Q: What does DFT (r2SCAN) give for tetragonal YSc2InN4 [I4/mmm]?
A: The computed widest gap near the Fermi level is 1.030 eV and the computed gap between filled and empty levels is 1.030 eV.

Q: What does hybrid DFT (HSE06) give for the neutral Zn self-interstitial in trigonal ordered ZnS0.5Se0.5 [P3m1] (36 atoms per supercell)?
A: The computed widest gap near the Fermi level is 1.499 eV and the computed gap between filled and empty levels is 1.038 eV.

Task: estimate the HSE06@PBE result for As at the Se position (site 5 of 5) in a sheet of Ga6Se5S (1 in every 15 substituted).
Answer: computed widest gap near the Fermi level 1.667 eV, computed gap between filled and empty levels 0.692 eV, net spin moment of the cell 1 μB and largest spin moment on one atom 0.185 μB

Q: What does DFT (PBEsol) give for the neutral In vacancy in hexagonal In2GaAlO6 [P-6m2] (30 atoms per supercell)?
A: The computed widest gap near the Fermi level is 1.915 eV and the computed gap between filled and empty levels is 0.000 eV.

Task: estimate the DFT (PBEsol) result for tetragonal PTO.
Answer: computed widest gap near the Fermi level 1.649 eV and computed gap between filled and empty levels 1.649 eV

Task: estimate the DFT (r2SCAN) result for a neutral Mg-on-Zn antisite in Mg3ZnO4 [R-3m] (32-atom cell).
Answer: computed widest gap near the Fermi level 4.048 eV and computed gap between filled and empty levels 4.048 eV

Q: What does DFT (r2SCAN) give for O at the N position (next to 1 In and 3 Sc) in orthorhombic ordered Sc0.5In0.5N [Pmn2_1] (1 in every 16 substituted)?
A: The computed widest gap near the Fermi level is 1.696 eV and the computed gap between filled and empty levels is 0.000 eV.

As measured, undoped SnS2 (hexagonal, P-3m1) has a band gap of 2.3 eV.
Task: estimate the DFT (LDA) result for Bi at the S position in 2H-tin disulfide [P-3m1] (1 in every 18 substituted).
Answer: computed widest gap near the Fermi level 0.263 eV and computed gap between filled and empty levels 0.000 eV

Q: What does PBE+D3 give for rhombohedral MgCdSn2O6 [R3]?
A: The computed widest gap near the Fermi level is 1.740 eV and the computed gap between filled and empty levels is 1.740 eV.

Q: What does r2SCAN+rVV10 give for neutral antisite Ca on the Mo sublattice (site 2 of 2) in tetragonal CaPbMo2O8 [I-4] (24 atoms per supercell)?
A: The computed widest gap near the Fermi level is 1.889 eV and the computed gap between filled and empty levels is 1.889 eV.

In the lab, LaCl3 (P63/m) shows an optical gap of 6.53 eV (10 K, luminescence excitation spectrum).
Q: What does HSE06@PBE give for hexagonal lanthanum chloride [P6_3/m]?
A: The computed widest gap near the Fermi level is 6.594 eV and the computed gap between filled and empty levels is 6.594 eV.

Task: estimate the hybrid DFT (HSE06) result for orthorhombic ordered Ge1.5Si1.5N4 [Imm2].
Answer: computed widest gap near the Fermi level 3.348 eV and computed gap between filled and empty levels 3.348 eV

As measured, HfO2 (monoclinic, P21/c) has a band gap of 6.0 eV (approximate).
Task: estimate the HSE03 result for ferroelectric orthorhombic hafnia.
Answer: computed widest gap near the Fermi level 5.838 eV and computed gap between filled and empty levels 5.838 eV

Q: What does hybrid DFT (HSE06) give for a 2D sheet of ordered SnSe1.5S0.5?
A: The computed widest gap near the Fermi level is 1.433 eV and the computed gap between filled and empty levels is 1.433 eV.

Q: What does HSE06@PBE give for rhombohedral lithium aluminum disulfide [R3m]?
A: The computed widest gap near the Fermi level is 2.680 eV and the computed gap between filled and empty levels is 2.680 eV.

Experiment gives Mg0.25Zn0.75O (alloy, wurtzite, P63mc) a band gap of 3.8 eV (film, 300 K, optical absorption).
Q: What does DFT (LDA) give for Al at the Zn position (site 2 of 2) in orthorhombic ordered Mg0.25Zn0.75O [Amm2] (1 in every 12 substituted)?
A: The computed widest gap near the Fermi level is 1.306 eV and the computed gap between filled and empty levels is 0.000 eV.